Crystal & Space group & System & Functional & Remark & Result & measured \\
\hline
ordered Hf₀.₅Zr₀.₅S₂ & P2/m, No. 10 & - & PBEsol on HSE06 bands + spin-orbit coupling & doubtful & isotropically averaged electron mobility μ_e at 300 K 26.72 cm² V⁻¹ s⁻¹; mean μ_e in the strained plane at 300 K 21.64 cm² V⁻¹ s⁻¹; 300 K electron mobility, perpendicular to the plane of strain 36.88 cm² V⁻¹ s⁻¹; μ_h (300 K, directional average) 23.76 cm² V⁻¹ s⁻¹; ⟨μ_h⟩ in the strained plane (300 K) 30.70 cm² V⁻¹ s⁻¹; hole mobility perpendicular to the strained plane at 300 K 9.881 cm² V⁻¹ s⁻¹ & - \\
PbZnS2 & R-3m & - & PET-OMat-S (machine-learned potential) & - & lowest zone-center optical phonon frequency (negative if imaginary) -69.78 1/cm & - \\
AlGa₄N₃O₃ & Pmm2, No. 25 & - & HSE06 & - & modulus of rigidity (Hill average) 55.37 GPa; isotropic Young's modulus in the Voigt–Reuss–Hill (VRH) scheme 144.4 GPa; highest phonon frequency at q = 0 for the cell used in the calculation 879.5 1/cm; energy relative to the composition-weighted average of Al₅N₃O₃ and Ga₅N₃O₃ in their Pmm2 forms 39.61 meV/atom; VRH Poisson's ratio 0.304; isotropic aggregate V_P 6.320 km/s & - \\
ZrNiCuAl & F4̄3m, No. 216 & - & WC & - & density of states within about 0.2 eV of the Fermi energy 0.444 states/eV per atom; Fermi-surface average of v_F 3.763 10⁵ m/s & - \\
TaNbAsP & Imm2 & - & HISS & - & calculated energy band gap 0.0 eV & - \\
Ga₄AlP₃NSb & Cm, No. 8 & - & PET-MAD-S 1.6 (machine-learned potential) & - & volume per atom 20 Å3/atom & - \\
2H-SiC & - & shear strain of +1.5% between the [11̄00] and [0001] directions & r2SCAN & without LO-TO splitting & ω_max(Γ) 848 1/cm & unstrained SiC (3C (zinc blende), F-43m): highest zone-centre phonon 797.5 cm⁻¹ (292 K, FTIR reflectance) \\
Ba₂MgH₆ & P3̄m1, No. 164 & - & PBEsol+D3(BJ) & - & volume per atom 13 Å3/atom & - \\